Computed values

With PET-OMAD-S (machine-learned potential), we obtain for Ti3Ge2Si in #194 a shear modulus (Hill average) of 46.97 GPa, a Young's modulus (Hill average) of 124.1 GPa, an elastic constant C11 of 144.2 GPa, an elastic constant C12 of 86.15 GPa, an elastic constant C13 of 105.8 GPa and an elastic constant C33 of 167.4 GPa. Calculations on carbon in #227 with GGA-PBE yield a shear modulus (Hill average) of 506.5 GPa, a Young's modulus (Hill average) of 1085 GPa, an elastic constant C11 of 1015 GPa, an elastic constant C44 of 552.8 GPa and a transverse speed of sound in a polycrystal of 12.14 km/s. Experiment gives it a shear modulus of 530 GPa (diamond), a Young's modulus of 1200 GPa (diamond, 298 K), a C11 of 1076 GPa (diamond, 300 K), a C44 of 577 GPa (diamond, 293 K) and a transverse speed of sound of 12.304 km/s (cubic, 0 K). With GGA-PBE, we obtain for SiGe in #166 a shear modulus (Hill average) of 55.62 GPa, a Young's modulus (Hill average) of 133.3 GPa, an elastic constant C11 of 156.0 GPa, an elastic constant C12 of 37.36 GPa and an elastic constant C13 of 28.78 GPa. With PET-OMAD-S (machine-learned potential), we obtain for GaBAsSb in Immm a shear modulus (Hill average) of 25.94 GPa, a Young's modulus (Hill average) of 70.43 GPa, a Poisson's ratio (Hill average) of 0.357, a longitudinal speed of sound in a polycrystal of 4.283 km/s, a transverse speed of sound in a polycrystal of 2.017 km/s and an elastic Debye temperature of 257.7 K. With EAM (force field), we obtain for magnesium metal in #225 a shear modulus (Hill average) of 14.75 GPa, a Young's modulus (Hill average) of 38.73 GPa, an elastic constant C11 of 44.49 GPa, an elastic constant C12 of 29.47 GPa, an elastic constant C44 of 23.12 GPa and a Poisson's ratio (Hill average) of 0.313. When Mg (P63/mmc) is measured, the shear modulus is 16.2 GPa, the Young's modulus is 44.8 GPa (298 K) and the Poisson's ratio is 0.29 (polycrystal, 295 K). With PBE+U, we obtain for Cu2ScGaO4 in #164 a shear modulus (Hill average) of 46.45 GPa, a Young's modulus (Hill average) of 125.0 GPa, an elastic constant C11 of 200.7 GPa, an elastic constant C12 of 74.09 GPa and an elastic constant C13 of 84.26 GPa. Calculations on Sc4Ir7Co in #12 with MACE-MPA-0 (machine-learned potential) yield a shear modulus (Hill average) of 76.98 GPa and a Young's modulus (Hill average) of 206.0 GPa. Calculations on Mg2Cd2Zn3S7 in #160 with SevenNet-0+D3(BJ) (machine-learned potential) yield a shear modulus (Hill average) of 21.58 GPa, a Young's modulus (Hill average) of 58.24 GPa, an elastic constant C11 of 97.91 GPa, an elastic constant C12 of 47.85 GPa, an elastic constant C13 of 44.14 GPa and an elastic constant C33 of 111.8 GPa. Calculations on CdHg2SeTe2 in #156 with GGA-PBE yield a shear modulus (Hill average) of 12.58 GPa, a Young's modulus (Hill average) of 33.80 GPa, an elastic constant C11 of 56.48 GPa, an elastic constant C12 of 27.46 GPa, an elastic constant C13 of 23.88 GPa and an elastic constant C33 of 61.14 GPa. With r²SCAN, we obtain for SZO in #221 (at 5 GPa) a shear modulus (Hill average) of 104.0 GPa, a Young's modulus (Hill average) of 263.3 GPa, an elastic constant C11 of 385.4 GPa, an elastic constant C12 of 88.77 GPa and an elastic constant C44 of 81.73 GPa. In experiments on SrZrO3 (perovskite, Pnma) at ambient pressure, the Young's modulus is 170 GPa. Calculations on In4Ga3AlN8 in #81 with GFN1-xTB (tight binding) yield a shear modulus (Hill average) of 38.79 GPa, a Young's modulus (Hill average) of 101.4 GPa, an elastic constant C11 of 124.7 GPa, an elastic constant C12 of 69.93 GPa, an elastic constant C13 of 69.27 GPa and an elastic constant C33 of 121.0 GPa. With MACE-MPA-0 (machine-learned potential), we obtain for Hf4Zr2NbN7 in #12 a shear modulus (Hill average) of 125.2 GPa, a Young's modulus (Hill average) of 324.9 GPa, a Poisson's ratio (Hill average) of 0.297, a longitudinal speed of sound in a polycrystal of 6.297 km/s, a transverse speed of sound in a polycrystal of 3.382 km/s and an elastic Debye temperature of 494.1 K. With MACE-MPA-0 (machine-learned potential), we obtain for TlAuP2 in #160 a shear modulus (Hill average) of 10.37 GPa, a Young's modulus (Hill average) of 29.26 GPa, an elastic constant C11 of 81.99 GPa, an elastic constant C12 of 51.62 GPa, an elastic constant C13 of 39.30 GPa and an elastic constant C33 of 73.85 GPa. With PET-OMat-S (machine-learned potential), we obtain for TiTa2IrCo8 in Cm a shear modulus (Hill average) of 119.4 GPa and a Young's modulus (Hill average) of 301.1 GPa. With PET-OMAD-S (machine-learned potential), we obtain for SiSn in #44 a shear modulus (Hill average) of 23.65 GPa, a Young's modulus (Hill average) of 61.78 GPa, a Poisson's ratio (Hill average) of 0.306, a Vickers hardness (empirical estimate) of 3.571 GPa, a longitudinal speed of sound in a polycrystal of 4.433 km/s and a transverse speed of sound in a polycrystal of 2.344 km/s. With rigid-ion Morse (force field), we obtain for CuAlTi2O6 in R3 a shear modulus (Hill average) of 80.67 GPa, a Young's modulus (Hill average) of 211.8 GPa, an elastic constant C11 of 356.6 GPa, an elastic constant C12 of 142.1 GPa, an elastic constant C13 of 87.32 GPa and an elastic constant C33 of 352.3 GPa. With PET-OMat-S (machine-learned potential), we obtain for RuCoPdSi6 in #156 a shear modulus (Hill average) of 40.49 GPa, a Young's modulus (Hill average) of 111.2 GPa, an elastic constant C11 of 195.3 GPa, an elastic constant C12 of 121.2 GPa, an elastic constant C13 of 121.6 GPa and an elastic constant C33 of 199.9 GPa. Calculations on α-cesium lead triiodide in #221 with GGA-PBEsol yield a shear modulus (Hill average) of 7.43 GPa, a Young's modulus (Hill average) of 19.50 GPa, an elastic constant C11 of 43.52 GPa, an elastic constant C12 of 4.35 GPa and an elastic constant C44 of 3.35 GPa. With EAM (force field), we obtain for Mo3Co in #65 (remark: doubtful: it relaxed to a cell whose proportions differ from the given one's by over 8%) a shear modulus (Hill average) of 84.08 GPa, a Young's modulus (Hill average) of 221.6 GPa, a Poisson's ratio (Hill average) of 0.318, a longitudinal speed of sound in a polycrystal of 5.695 km/s, a transverse speed of sound in a polycrystal of 2.944 km/s and an elastic Debye temperature of 399.3 K. Calculations on IrPtSi2 in #31 with PET-OMAD-S (machine-learned potential) yield a shear modulus (Hill average) of 86.62 GPa, a Young's modulus (Hill average) of 228.1 GPa, a Poisson's ratio (Hill average) of 0.317, a longitudinal speed of sound in a polycrystal of 5.032 km/s, a transverse speed of sound in a polycrystal of 2.606 km/s and an elastic Debye temperature of 356.7 K. Calculations on AlB2-type titanium diboride with SevenNet-l3i5 (machine-learned potential) yield a shear modulus (Hill average) of 179.8 GPa, a Young's modulus (Hill average) of 435.6 GPa, an elastic constant C11 of 556.1 GPa, an elastic constant C12 of 154.7 GPa, an elastic constant C13 of 138.0 GPa and an elastic constant C33 of 349.2 GPa. Experimentally, it has a shear modulus of 249 GPa (ceramic), a Young's modulus of 560 GPa (hexagonal), a C11 of 690 GPa (hexagonal, single crystal, 298 K), a C12 of 48.98 GPa (single crystal, 300 K), a C13 of 93 GPa (single crystal, dynamic resonance) and a C33 of 440 GPa (hexagonal, single crystal, 298 K). Calculations on In3GaAlSb5 in P1 (P1 order with 47% unlike pairs) with PET-OMat-S (machine-learned potential) yield a shear modulus (Hill average) of 21.10 GPa, a Young's modulus (Hill average) of 53.74 GPa, a highest zone-centre vibration of the computed cell of 288.8 cm⁻¹ and an energy relative to the Cm order with 37% unlike pairs of -1.869 meV/atom. Calculations on Sc2GaAlO6 in #8 with SevenNet-l3i5 (machine-learned potential) yield a shear modulus (Hill average) of 59.90 GPa, a Young's modulus (Hill average) of 154.3 GPa, a Poisson's ratio (Hill average) of 0.288, a longitudinal speed of sound in a polycrystal of 6.983 km/s, a transverse speed of sound in a polycrystal of 3.812 km/s and an elastic Debye temperature of 562.6 K. Calculations on LaGa5Al2O12 in #146 with MACE-MPA-0 (machine-learned potential) yield a shear modulus (Hill average) of 73.28 GPa, a Young's modulus (Hill average) of 194.0 GPa, an elastic constant C11 of 324.1 GPa, an elastic constant C12 of 158.7 GPa, an elastic constant C13 of 102.2 GPa and an elastic constant C33 of 291.6 GPa.